Calculated properties

crystal	symmetry	case	functional	remark	resistivity ρ at 300 K [micro-ohm cm]	observed
Ta2Ti4CN2	C2	-	DFT-PBEsol	-	80.8	-
BaAuGe	P63/mmc	-	DFT-r2SCAN	-	57.4	-
ZrLu3	Pm-3m, #221	lattice parameters set to Sc3Zr values	DFT-PBEsol	-	39.6	-
Ga6NiCa	P4/mmm, #123	lattice parameters set to CaAuGa6 values	DFT-PBEsol	-	19.9	-
Hf2TaMo3	P4mm	-	DFT-PBEsol	-	21.7	-
W4Ti5	P-3m1, #164	lattice parameters set to V5W4 values	DFT-PBEsol	-	51.1	-
Cu3NiMg2	R-3m, #166	lattice parameters set to Mg2IrCu3 values	DFT-PBEsol	-	7.3	-
CuSrGe2	R-3m, #166	-	DFT-PBEsol	-	20.5	-
Mg4LaSi3	P4/mmm	on the lattice of Mg4LaGa3	DFT-PBEsol	-	34.5	-
MnP-type NiSi	Pnma	+3% biaxial strain in the (001) plane	DFT-PBEsol	-	9.7	unstrained NiSi (Pnma): resistivity 10.5 μΩ cm (298 K)
WTa2Ge6	C222, #21	-	DFT-PBEsol	-	40.7	-
TiTa2W3	Amm2	-	DFT-PBEsol	-	13.6	-
SrPtAs	P-6m2	-	DFT-PBEsol	doubtful	35.2	-
Mo3NbCN	Imm2, #44	-	DFT-r2SCAN	-	39.6	-
AgZrHf2	P4/mmm, #123	-	DFT-r2SCAN	-	42.2	-
GaNiSrGe2	I4mm, #107	-	DFT-PBEsol	-	16.9	-
ZrVW	Imma	-	DFT-r2SCAN	-	35.0	-
Ag2CaGeSi	I4mm, #107	-	DFT-PBEsol	-	9.5	-
LaAl3 (lanthanum trialuminide)	Pm-3m, #221	-	DFT-PBEsol	-	15.8	-
Hf2InC MAX phase	P63/mmc	-	DFT-r2SCAN	-	12.4	resistivity 20 μΩ cm (polycrystal, 295 K)
AlSc3	Pm-3m, #221	-	DFT-r2SCAN	-	47.2	-
Ta2ZrMoSi2	Fmm2, #42	-	DFT-PBEsol	-	46.1	-
Al2GaN2P	P3m1, #156	-	DFT-r2SCAN	doubtful	35.8	-
Cu3CdY2	P4mm, #99	-	DFT-PBEsol	-	19.8	-
HfNbRh6	P4/mmm	-	DFT-PBEsol	-	8.9	-
AlCo2Si2	P-3m1, #164	-	DFT-PBEsol	-	8.4	-
AlLa3O	Pm-3m, #221	applied [110]–[001] shear of +3.38%	DFT-r2SCAN	-	24.0	-
Y4SiGeS2	I-4m2, #119	-	DFT-r2SCAN	doubtful	34.0	-
TiScSi	P4/nmm, #129	-	DFT-r2SCAN	-	43.7	-
C15 Zn2Mg	Fd-3m, #227	-	DFT-PBEsol	-	6.3	Zn2Mg (P63/mmc): resistivity 15.9 μΩ cm
Zr3CN2	Cm, #8	lattice parameters set to Nb3CN2 values	DFT-r2SCAN	-	44.6	-
TiMoRu3Ir3	P4mm	-	DFT-r2SCAN	-	19.0	-